Q: What does DFT (PBEsol) give for NNbTi (space group P4/nmm) (lattice parameters set to ZrNbN values)?
A: The C33 is 280.5 GPa, the C44 is 68.13 GPa, the Voigt-Reuss-Hill Poisson ratio ν_VRH is 0.287, the polycrystalline P-wave velocity is 5.821 km/s, the isotropic aggregate V_S is 3.182 km/s and the elastic Debye temperature θ_D is 437.1 K.

Q: What does SevenNet-0 (machine-learned potential) give for Au3HfNaTe4 (space group P-43m)?
A: The ΔH_f is -0.50 eV/atom.

Task: estimate the HSE06 hybrid DFT result for Sc4PdPt2Ga (space group R-3m) (-0.75% uniaxial strain along [0001]).
Answer: mean atomic volume 18.0 Å3/atom

Q: What does DFT (PBEsol) give for disodium dimolybdate (Na2Mo2O7) (space group P-1) (remark: doubtful)?
A: The unit-cell parameter c is 7.863 Å.

Q: What does DFT (PBEsol) give for AlPt4Ti5 (space group P4/mmm)?
A: The ΔH_f is -0.76 eV/atom.

Q: What does HSE06 hybrid DFT give for Ba2La2O5 (space group P4/mmm)?
A: The ρ is 5.707 g/cm³, the ⟨d_NN⟩ is 2.468 Å, the unit-cell edge length a is 4.607 Å, the unit-cell parameter c is 8.669 Å and the mean distance d_avg of the 5 nearest atoms from the La site is 2.317 Å.

Task: estimate the evGW0@PBEsol result for Br6Cs2KY (space group Fm-3m) ((001) plane strained biaxially by +3.6%, remaining dimensions unchanged).
Answer: calculated direct gap E_g,dir 6.710 eV

Q: What does LAK give for LaO6SbSn (space group P-31c)?
A: The CBM effective mass is 0.44 m₀.

Q: What does BLYP give for Pd3NiAu2 (space group P4/mmm) (spins ferromagnetic)?
A: The electronic DOS in a window of about ±0.4 eV centered on the Fermi energy is 0.929 states/eV per atom, the spin polarization P close to the Fermi level is -40.48 % and the highest spin magnetic moment among all atomic sites is 0.844 μB.

Q: What does MACE-MPA-0+D3(BJ) (machine-learned potential) give for Cu2O2SSb2Se (space group P4mm)?
A: The lowest optical-branch frequency at the BZ center (negative for an imaginary mode) is 39.02 cm⁻¹.

Q: What does HSE06+D3 give for krypton (Kr) (space group P63/mmc)?
A: The calculated E_g is 8.65 eV.
Measurements on Kr (solid, Fm-3m) find a band gap of 11.7 eV (20 K, optical absorption).

Task: estimate the DFT (PBEsol) result for zinc telluride (ZnTe) (space group P63/mmc) (under 6 GPa pressure).
Answer: (V − V_0)/V_0 -10.67 %

Q: What does mBEEF give for ordered Hf0.5ZrTi0.5N (space group Amm2)?
A: The electronic DOS in a window of about ±0.2 eV centered on the Fermi energy is 0.472 states/eV per atom.

Q: What does HSE06 hybrid DFT give for scheelite-type scandium orthovanadate (space group I41/a) (-0.8% [110] uniaxial strain)?
A: The calculated direct gap E_g,dir is 4.042 eV, the E_strained − E_unstrained is 0.291 meV per atom and the uniaxial stress σ (positive in tension) is -0.974 GPa.
As measured, unstrained ScVO4 (I41/amd) has an optical gap of 3.49 eV (77 K, lowest band of the luminescence excitation spectrum).

Task: estimate the HLE17 result for strontium aluminum niobate (Sr2AlNbO6) (space group P4/mmm) (remark: doubtful).
Answer: direction-averaged hole mass m_h (harmonic mean) 1.446 m₀

Task: estimate the TM result for B8P6SbAs (space group Amm2) (-2.4% uniaxial strain along [001]).
Answer: direction-averaged hole mass m_h (harmonic mean) 0.359 m₀